Computed values

Y2ScInN4 (space group Pmm2) (-2.4% uniaxial strain along [001]) was studied in PBEsol on HSE06 bands+SOC, where its electron mobility at 300 K (mean over directions) equals 209.4 cm²/(V s), its electron mobility at 300 K (along the stress) equals 303.3 cm²/(V s), its electron mobility at 300 K (across the stress, on average) equals 162.6 cm²/(V s), its hole mobility at 300 K (mean over directions) equals 103.3 cm²/(V s), its hole mobility at 300 K (along the stress) equals 208.2 cm²/(V s) and its hole mobility at 300 K (across the stress, on average) equals 50.80 cm²/(V s).

Ag<sub>2</sub>ZnGeTe<sub>4</sub> (space group I-4) was studied in SCAN+rVV10, where its volume equals 29.6 Å³ per atom.

Within PBEsol, NaLaRuH<sub>6</sub> (space group F-43m) (+4.5% shear strain between [001] and [110]) is found to have a lowest optical phonon at the zone centre (negative if imaginary) of 151.6 cm⁻¹, a mean electronic relative permittivity of 5.561 and a long-wavelength refractive index (mean over directions) of 2.358.

Within PBEsol, CsRbGeCl<sub>4</sub> (space group I4mm) is found to have an energy of formation of -1.57 eV per atom.

Within r2SCAN, Mo<sub>8</sub>Pd (space group I4/mmm) is found to have a bulk modulus of 253 GPa.

Within PBEsol, TaMo<sub>8</sub> (space group I4/mmm) (at 4.5 GPa) is found to have a density of states within about 0.2 eV of the Fermi level of 0.517 states/eV per atom.

Within HSE06, ScZrN (space group P-6m2) (+0.75% biaxial strain in the (11-20) plane) (remark: without LO-TO splitting) is found to have a top optical phonon of 558 cm⁻¹.

ordered AlAs<sub>0.2</sub>Sb<sub>0.8</sub> (space group R3m) (at 1.5 GPa) was studied in PET-MAD-S 1.6 (machine-learned potential), where its lowest optical phonon at the zone centre (negative if imaginary) equals 37.41 cm⁻¹.

CsRbSbF<sub>5</sub> (space group Amm2) (+0.8% biaxial strain in the (100) plane) was studied in r2SCAN, where its lattice constant a equals 6.920 Å, its lattice constant b equals 6.609 Å, its lattice constant c equals 14.27 Å, its density equals 4.428 g/cm³, its mean distance to the nearest neighbour equals 2.275 Å and its shortest distance from Rb to its first shell of neighbours equals 2.794 Å.

omega-phase zirconium was studied in r2SCAN (remark: without LO-TO splitting), where its top optical phonon equals 157 cm⁻¹.

zinc dibromide (ZnBr<sub>2</sub>) (space group P4<sub>2</sub>/nmc) was studied in r2SCAN+D3(BJ), where its volume equals 28.3 Å³ per atom. Experimentally, ZnBr2 (I41/acd) has a volume of 29.42 Å³/atom (diffraction).

Within vdW-DF-C09, TiAl7 (space group Fm-3m) is found to have a volume of 16.2 Å³ per atom.

Ta<sub>2</sub>HfC<sub>3</sub> (space group Immm) was studied in PBEsol, where its calculated band gap equals 0.00 eV.

Na<sub>4</sub>BaSb<sub>2</sub> (space group R-3m) was studied in r2SCAN, where its mean electron mass equals 0.14 electron masses.

Within LDA, awaruite (Ni<sub>3</sub>Fe) is found to have a density of states within about 0.2 eV of the Fermi level of 0.760 states/eV per atom, a mean Fermi velocity of 2.873 10⁵ m/s, a spin polarisation near the Fermi level of -58.44 % and a largest spin moment on one atom of 2.795 μB. Experimentally, it has an ordered moment of 2.97 μB (for Fe, neutron diffraction).

Within HSE06, HfPt (space group P4/nmm) is found to have a calculated band gap of 0.00 eV.

Cd3ZnS2Se2 (space group R3m) was studied in LDA, where its energy of formation equals -0.63 eV per atom.

Within PBEsol, SrHg3Ga (space group I4mm) (+1.5% uniaxial strain along [100]) (remark: without LO-TO splitting) is found to have a top optical phonon of 179 cm⁻¹.

Within PBEsol, LaNiRuSi<sub>2</sub> (space group I-4m2) (on the lattice of LaNiRuGe2) is found to have a lowest optical phonon at the zone centre (negative if imaginary) of 121.3 cm⁻¹, a resistivity from phonons at 300 K (in the basal plane) of 32.03 μΩ cm, a resistivity from phonons at 300 K (along c) of 15.85 μΩ cm, an electron-phonon coupling constant λ of 0.307 and an electrons' mean free path at 300 K of 6.729 nm.

Within PBEsol, Li3InAl2S6 (space group I-4) (on the lattice of Li3InAl2Se6) is found to have a lowest optical phonon at the zone centre (negative if imaginary) of 58.24 cm⁻¹, a mean electronic relative permittivity of 4.465, a long-wavelength refractive index (mean over directions) of 2.113 and a birefringence (extraordinary less ordinary index) of 0.083.

Within MACE-MPA-0 (machine-learned potential), ScV<sub>2</sub>N<sub>2</sub> (space group Immm) (remark: without LO-TO splitting) is found to have a top optical phonon of 472 cm⁻¹.

Ca<sub>4</sub>PbO<sub>5</sub> (space group I4/m) was studied in TM, where its volume equals 14.7 Å³ per atom.

Within HSE06, stannite-type copper zinc tin sulfide is found to have an energy of formation of -0.59 eV per atom. Measurements on Cu2ZnSnS4 (I-4) find a formation enthalpy of -468 kJ/mol (at 298 K, by reaction calorimetry from simple sulphides).

Within r2SCAN, NiAs-type palladium monotelluride (+0.5% biaxial strain in the (0001) plane) is found to have a strain normal to the (0001) plane of -0.515 %.